First-principles data

Calculations on Ag4Au4Ge (I4/mmm) with BLYP (remark: doubtful) yield an average DOS within approximately ±0.2 eV of the Fermi level of 0.251 states/eV per atom.
Calculations on Au3SnSb2 (Fmmm) with HSE06 yield an average DOS within approximately ±0.4 eV of the Fermi level of 0.386 states/eV per atom.
With HISS, we obtain for CdMgTe₂ (#25) a calculated lowest direct bandgap of 2.650 eV.
With LDA, we obtain for alpha-iron disilicide (uniaxial [001] strain of +2%) a volume per atom of 12.1 Å³ per atom. Experimentally, unstrained FeSi2 (P4/mmm) has a volume of 12.88 Å³/atom (diffraction).
With PBEsol, we obtain for Li₃Ga (#225) an average DOS within approximately ±0.2 eV of the Fermi level of 0.389 states/eV per atom, a mean magnitude of the group velocity on the Fermi surface of 8.217 10⁵ m/s, a directionally averaged bare plasma frequency of 6.787 eV and a direction-averaged ρλ of 9.138 10⁻¹⁶ Ω m².
Calculations on AuCu₄Sn (#216) with PBEsol yield a min. optical phonon freq. at Γ (imag. as negative) of 48.64 cm⁻¹.
Calculations on TiS₂ (titanium disulfide) (#186) (biaxial ε_∥ = +1.6%, (0001) plane) with OFR2 yield a calculated E_gap of 0.33 eV. When unstrained TiS2 (1T, P-3m1) is measured, the band gap is 0.17 eV.
With PBEsol, we obtain for AgCNS (#160) (remark: without LO-TO splitting) a highest Γ-point phonon frequency of 2192 cm⁻¹. In the lab, AgCNS (C2/c) shows a highest zone-centre phonon of 2150 cm⁻¹ (powder, Raman).
With MS0, we obtain for FrInSe2 (R-3m) a volume per atom of 31.6 Å³ per atom.
With HSE06, we obtain for BaRuZnGe₂ (#119) a volume per atom of 21.6 Å³ per atom.
With optB88-vdW, we obtain for CuInTeS (Cc) (remark: doubtful: the gap is so narrow that the bands may be inverted) a hole conductivity effective mass (directional harmonic mean) of 0.399 m_e.
With PBEsol, we obtain for TiVW (#129) a single-crystal elastic constant C33 of 245.5 GPa, a single-crystal elastic constant C44 of 27.96 GPa, a directionally averaged bare plasma frequency of 5.470 eV, a free-carrier plasma energy in the ab plane of 6.121 eV, an intraband plasma energy for polarisation parallel to the c axis of 3.849 eV and a direction-averaged ρλ of 5.889 10⁻¹⁶ Ω m².
Calculations on CuAg₃Br₄ (#215) with PET-OMat-S (machine-learned potential) yield a speed of sound (shear waves, polycrystal) of 1.011 km s⁻¹ and a Debye characteristic temperature from elastic data of 111.1 K.
With PBEsol, we obtain for Pb₄SnS₃Se₂ (#44) (biaxial ε_∥ = -2%, (100) plane) a volume per atom of 25.7 Å³ per atom.
With PBEsol, we obtain for ZrNbGe₂Sb₂ (#99) (biaxial ε_∥ = -1%, (001) plane) (remark: without LO-TO splitting) a highest Γ-point phonon frequency of 246 cm⁻¹.
With r2SCAN, we obtain for CdZn₃S₂Se₂ (#35) a calculated density of 4.895 g/cc, a mean nearest-neighbour distance of 2.405 Å, a lattice constant a of 7.962 Å, a length of lattice vector b of 8.011 Å, a cell parameter along the c axis of 5.644 Å and a mean distance d_avg of the 4 nearest atoms from the Cd site of 2.564 Å.